Computed values

orthorhombic LaScO₃ (Pnma), +1.5% axial strain in the [100] direction by r2SCAN → softest optical mode frequency at q = 0 (negative if unstable) 90.94 1/cm
Ti2Ta3Nb3C4 (P3m1), -1% uniaxial strain along [0001] by optB88-vdW → cell volume per atom 13.8 Å^3/atom
monoclinic ordered In₀.₅Ga₁.₅O₃ (Cm) by PBE+D3(BJ) (remark: doubtful) → directional harmonic mean hole mass ⟨1/mh*⟩⁻¹ 2.946 m0
Sc2Fe5C4 (Pbam) by PBE → net spin moment 0.01 μB per atom
tetragonal ThRu₂Si₂ (I4/mmm) by PET-OMat-S (machine-learned potential) → E_f -0.93 eV per atom
trigonal GeSi₂ (P3̄m1) by GFN1-xTB (tight binding) → softest optical mode frequency at q = 0 (negative if unstable) 60.67 1/cm
anatase TiO₂ (I4₁/amd), -2% biaxial strain parallel to (001) by r²SCAN+D3(BJ) → cell volume per atom 11.2 Å^3/atom [experimental value: unstrained TiO2 (I41/amd): volume = 11.36 Å³/atom (diffraction)]
InB3N2P2 (P3m1) by rev-vdW-DF2 → cell volume per atom 13.9 Å^3/atom
trigonal MoSiC₂ (P3m1), ε_biax = +2.4% in the (0001) plane, all other strains zero by PBE → calculated VBM–CBM gap 0.00 eV
wurtzite Si₀.₅Ge₀.₅ (P6₃mc), -4.5% strain along [112̄0], no Poisson relaxation by vdW-DF-C09 → energy relative to the unstrained structure 23.73 meV per atom, uniaxial stress σ (positive in tension) -8.027 GPa
Al2PAs (P3m1) by PBEsol → softest optical mode frequency at q = 0 (negative if unstable) 82.38 1/cm, one-third of the trace of the high-frequency dielectric tensor 8.957
orthorhombic AuAg₈In₂Sb (Amm2) by MACE-MPA-0 (machine-learned potential) → cell volume per atom 19.6 Å^3/atom
CoCl₂, sheet, uniaxial strain of +1.5% parallel to the shortest primitive vector by r2SCAN → net spin moment 1.00 μB per atom
orthorhombic AgCu₃O₈ (Amm2) by SevenNet-0 (machine-learned potential) (remark: doubtful: it includes the strain energy of another functional's geometry) → E_f 0.05 eV per atom
orthorhombic ordered Sn₀.₁₂₅Si₀.₃₇₅Ge₀.₅ (Amm2), 2 GPa by PBE → cell volume per atom 23.2 Å^3/atom
beta-Ge3N4 (P63/m), -1.6% uniaxial strain along [0001] by HSE06@PBE → calculated VBM–CBM gap 3.30 eV
hexagonal TaW₄C₅ (P6̄m2), +4.5% biaxial strain parallel to (0001) by LAK → density of electronic states g(E) within roughly 0.2 eV on either side of the Fermi level 0.261 states/eV per atom
B2NP (P-6m2), at 3 GPa by BLYP+D3(BJ) → average electron effective mass 0.12 m0
tetragonal BaCr₂Sb₂S (P4/mmm), same cell size and shape as BaTi₂Sb₂S by PBEsol → net spin moment 1.16 μB per atom
rhombohedral NaZn₂BO₃F₂ (R3̄c), 5 GPa by HSE06@PBE → calculated lowest direct band-gap energy E_dir 5.521 eV
rhombohedral InGaPAs (R3m) by PBE → elastic modulus C33 121.9 GPa, elastic modulus C44 30.78 GPa
zincblende Sn₀.₅Ge₀.₅ by GFN1-xTB (tight binding) → bulk modulus B 65 GPa
LiPbLaHf3O9 (P3m1) by PBE → cell volume per atom 14.4 Å^3/atom
Ta2O5 (I4/mmm) by MACE-MPA-0 (machine-learned potential) → cell volume per atom 19.0 Å^3/atom [experimental value: Ta2O5 (Pmmm): volume = 12.73 Å³/atom (diffraction)]
AuGaAl (F-43m), on the lattice of CuGaAl by SevenNet-l3i5 (machine-learned potential) → bulk modulus B 184 GPa
monoclinic Mg₂CdZnSe₄ (Pm) by PBEsol → E_f -0.90 eV per atom
HfZrS2Se2 (P-3m1), +1% uniaxial strain along [1-100] by PBE+D3(BJ) → lattice parameter a 3.701 Å, lattice parameter c 11.77 Å, crystal density 5.886 g/cm3, mean nearest-neighbor separation 2.612 Å, distance from selenium to the closest atom in its first coordination shell 2.658 Å, distance from selenium to the furthest atom in its first coordination sphere 2.666 Å
trigonal ScGaAlN₃ (P3m1) by LDA → calculated lowest direct band-gap energy E_dir 1.944 eV
rhombohedral ordered SnS₁.₇₅Se₀.₂₅ (R3m) by HSE06@PBE → calculated lowest direct band-gap energy E_dir 1.680 eV
rhombohedral Hf₅Si₄N (R3̄m) by revTPSS (remark: doubtful: it includes the strain energy of another functional's geometry) → E_f -0.72 eV per atom
AlNbO4 (Cmmm), +1.6% biaxial strain in the (010) plane by MACE-MPA-0 (machine-learned potential) → cell volume per atom 10.9 Å^3/atom
TaCr5N6 (P-6m2), -1.5% biaxial strain in the (0001) plane by MACE-MPA-0 (machine-learned potential) → cell volume per atom 8.5 Å^3/atom